First-principles data

Within HSE06+D3, MnTe2Ti (Pbcn) is found to have a magnetization M of 0.00 μ_B/atom.
Within r2SCAN+rVV10, CoTe5Zn3 (P2_1/c) is found to have a formation energy of -0.35 eV atom⁻¹.
Fe2Co (P4/mmm) was studied in r2SCAN, where its maximum local magnetic moment equals 3.04 μB, its saturation magnetisation μ_0M_s equals 2.49 T, its abs((N_↑ − N_↓)/(N_↑ + N_↓)) at EF equals 30 % and its E(lowest non-FM order) − E(FM) equals 253 meV per magnetic atom. Measurements on Fe2Co (phase not stated) find a saturation magnetisation of 2.43 T (298 K, saturation induction, approximate composition).
CInNi (P3m1) was studied in r2SCAN, where its formation energy equals -0.07 eV atom⁻¹.
Within r2SCAN+rVV10, BiCo2Pd (P3) is found to have a formation energy of -0.06 eV atom⁻¹.
Rh2RuTe6 (P2/m) was studied in r2SCAN+rVV10, where its mass density equals 8.43 g/cm3, its E_hull (compound itself excluded from the hull) equals 9 meV per atom, its cohesive energy equals 4.16 eV atom⁻¹ and its DOS(EF) equals 0.28 per eV per atom.
Within r2SCAN+DMFT at 600 K, paramagnetic, WC-type molybdenum mononitride (P-6m2) is found to have a correlation-induced mass enhancement calculated with DMFT of 1.10, a Sommerfeld parameter γ per f.u. in dynamical mean-field theory (DMFT) of 2.8 mJ/(mol K²), a largest equal-time local moment along one axis in DMFT of 1.69 μB, a maximum persistent local magnetic moment along one axis in the paramagnetic state (DMFT) of 0.10 μB and an energy gap from paramagnetic DMFT of 0.0 eV. In the lab, MoN (phase not stated) shows a band gap of 0 eV (a metal, no gap).
Within r2SCAN+rVV10, B2C2Mg (Cmce) is found to have a formation energy of -0.23 eV atom⁻¹.
Within r2SCAN+U, potassium copper trichloride (Ibam) is found to have a magnetization M of 0.00 μ_B/atom.
CuTi2MoO6 (P21/c) was studied in r2SCAN+U, where its calculated energy gap equals 0.00 eV.
Ca2Ge5La3 (P6_3/mmc) was studied in r2SCAN, where its formation energy equals -0.70 eV atom⁻¹.
CrGa3Te6 (P2_1/m) was studied in r2SCAN+rVV10, where its calculated smallest valence-to-conduction band separation at the same k-point equals 0.33 eV.
Within r2SCAN+rVV10, Ba3Mn2Cu4As2Te4 (I4/mmm) is found to have an E(lowest non-FM order) − E(FM) of -426 meV per magnetic atom.
Within r2SCAN+U, manganese(II) fluoride (R-3m) is found to have an atomic volume of 14.3 Å^3/atom. When MnF2 (P42/mnm) is measured, the volume is 13.10 Å³/atom (diffraction).
Within r2SCAN, AuBaGaSe3 (P4/n) is found to have a magnetization M of 0.00 μ_B/atom.
Cu2Mn4NNi2 (I4/mmm) was studied in r2SCAN, where its modulus of rigidity (G) equals 70 GPa and its modulus of elasticity equals 180 GPa.
Ir2O6Si (P2_1) was studied in r2SCAN, where its maximum local magnetic moment equals 0.31 μB, its saturation magnetisation μ_0M_s equals 0.00 T, its abs((N_↑ − N_↓)/(N_↑ + N_↓)) at EF equals 0.00 % and its E(lowest non-FM order) − E(FM) equals -16 meV per magnetic atom.
Within r2SCAN+U, VO2 (I41/amd) is found to have a calculated energy gap of 0.39 eV. In the lab, VO2 (phase not stated) shows a band gap of 0.67 eV (semiconducting state, below transition).
CaCuO2 (I4_1/amd) was studied in r2SCAN+U, where its magnetization M equals 0.00 μ_B/atom.
Within r2SCAN, aluminum arsenate (P3_121) is found to have an atomic volume of 13.8 Å^3/atom. In experiments on it, the volume is 13.63 Å³/atom (293 K, diffraction).
magnesium molybdate (P-1) was studied in r2SCAN, where its calculated smallest valence-to-conduction band separation at the same k-point equals 3.05 eV. In the lab, MgMoO4 (C2/m) shows an optical gap of 4.97 eV (the energy at which the edge's Urbach tails converge, from 100 to 500 K, by optical absorption, on a single crystal).
Within r2SCAN, Be4KP3 (001) (P4/mmm) is found to have a specific surface energy of 0.39 J/m².
Within r2SCAN, CaO2Sc (R-3m) is found to have a bulk elastic modulus of 153 GPa.
Lu2O9Sm4 (C2/m) was studied in r2SCANh, where its mass density equals 8.50 g/cm3 and its E_hull (compound itself excluded from the hull) equals 14 meV per atom.